Ruddlesden-Popper distrontium titanate, Zr_{Ti} center, 1 of 5 replaced by B3LYP -> calculated largest energy gap near the Fermi level 3.942 eV, calculated E_gap (HOMO-LUMO) 3.942 eV; vs experimental value: undoped Sr2TiO4 (I4/mmm): band gap = 3.52 eV (powder, 295 K, diffuse reflectance)
Al₂Ga₂P₃Sb (Pm) by HSE -> calculated largest energy gap near the Fermi level 1.140 eV, calculated E_gap (HOMO-LUMO) 1.140 eV
Ga6TeSe2S3 (P3m1), Hg substituting for Ga (site 3 of 6), 1 in 18 by HSE06+D3(BJ) (remark: doubtful: the run may have ended in a false, metastable or unconverged electronic or spin state) -> calculated largest energy gap near the Fermi level 0.914 eV
anatase titanium(IV) oxide (I4₁/amd), Bi_{Ti} center, 1 of 10 replaced by r²SCAN+D3(BJ)-ATM -> calculated largest energy gap near the Fermi level 1.453 eV, calculated E_gap (HOMO-LUMO) 0.268 eV; vs experimental value: undoped TiO2 (anatase, I41/amd): band gap = 3.2 eV